Computed values

With hybrid DFT (HSE06), we obtain for Cu2InAlSe4 in #82 (+1.5% biaxial strain in the (001) plane) a calculated band gap of 1.45 eV.
Calculations on BaO4I2 in #68 with DD-r2SCANH yield a calculated band gap of 3.10 eV.
With revTPSS, we obtain for Zr3W2 in #139 a calculated band gap of 0.00 eV.
With hybrid DFT (HSE06), we obtain for AgPdGa in #187 a calculated band gap of 0.00 eV.
With RS-DDH, we obtain for Ga2Al5As5P2 in R3m a calculated band gap of 2.07 eV.
With DFT (LDA), we obtain for spinel CdIn2O4 (-1.2% biaxial strain in the (111) plane) a calculated band gap of 0.96 eV.
With DD-r2SCANH, we obtain for NaInSe2 in #164 a calculated band gap of 2.40 eV.
With HISS+SOC, we obtain for Na2Ga2OSe3 in #5 (+1% uniaxial strain along [010]) a calculated band gap of 3.21 eV.
With HISS, we obtain for ScHfMo4 in F-43m (at 2.5 GPa) a calculated band gap of 0.00 eV.
With HSEsol, we obtain for PbGeSe2 in #129 (on the lattice of PbSnSe2) a calculated band gap of 0.72 eV.
With DFT (PBEsol), we obtain for MgHg2ZnS4 in #121 a calculated band gap of 0.80 eV.
Calculations on MgZn2N2 in P-3m1 (+2% biaxial strain in the (0001) plane, other dimensions held) with LAK yield a calculated band gap of 0.84 eV.
With GW (G0W0@r2SCAN), we obtain for ScSi2TaO8 in #119 a calculated band gap of 5.70 eV.
With hybrid DFT (HSE06), we obtain for VPbO2 in #166 (+3% uniaxial strain along [1-100]) a calculated band gap of 0.00 eV.
Calculations on HfZrRu2P2 in P-4m2 with r2SCAN+SOC yield a calculated band gap of 0.00 eV.
Calculations on Sc2GaAl2N5 in #160 (on the lattice of Sc2InAl2N5) with GW (G0W0@r2SCAN) yield a calculated band gap of 1.96 eV.
Experiment gives Ba3Y4O9 (R3) a band gap of 5.59 eV (powder, diffuse reflectance). With GW (G0W0@r2SCAN), we obtain for Ba3Y4O9 in #146 a calculated band gap of 4.80 eV.
Calculations on ordered Si0.625Ge0.375 in #215 with hybrid DFT (HSE06) yield a calculated band gap of 1.08 eV.
With HSE03+SOC, we obtain for NbRuIrCo in #47 (+0.8% biaxial strain in the (001) plane) a calculated band gap of 0.00 eV.
With hybrid DFT (HSE06), we obtain for Ga4AlP2Bi2Sb in #8 a calculated band gap of 0.32 eV.
With DFT (r2SCAN), we obtain for SrInAs in P3m1 a calculated band gap of 0.63 eV.
Calculations on C4S6 in #14 with evGW0@r2SCAN yield a calculated band gap of 3.10 eV.
With TASK, we obtain for Sn2Ge2SSe3 in #160 a calculated band gap of 0.59 eV.
Calculations on LiS8 in #12 with PBEsol+D3(BJ)+SOC yield a calculated band gap of 0.00 eV.
Calculations on Ga3B2P5 in #44 (on the lattice of Ga3B2As5) with BLYP yield a calculated band gap of 1.08 eV.
In the lab, GaN (P63mc) shows a band gap of 3.39 eV (2H, 300 K). Calculations on wurtzite GaN in #186 with DD-r2SCANH yield a calculated band gap of 3.60 eV.
Calculations on K3In2Cl5 in #139 with mBEEF yield a calculated band gap of 2.66 eV.
In experiments on SnSe2 (CdI2 type (C6), P-3m1), the band gap is 1.0 eV (indirect). Calculations on SnSe2 in Fd-3m with HSE06+D3(BJ) yield a calculated band gap of 0.94 eV.
Calculations on K5H4Br in #71 with r2SCANh yield a calculated band gap of 4.61 eV.
With DFT (PBEsol), we obtain for Ca3Al2Te6 in R3 a calculated band gap of 0.94 eV.
Calculations on Li2Te in #129 with hybrid DFT (HSE06) yield a calculated band gap of 2.67 eV.
Calculations on Ca2In4S7O in R3m with DSH+SOC yield a calculated band gap of 2.71 eV.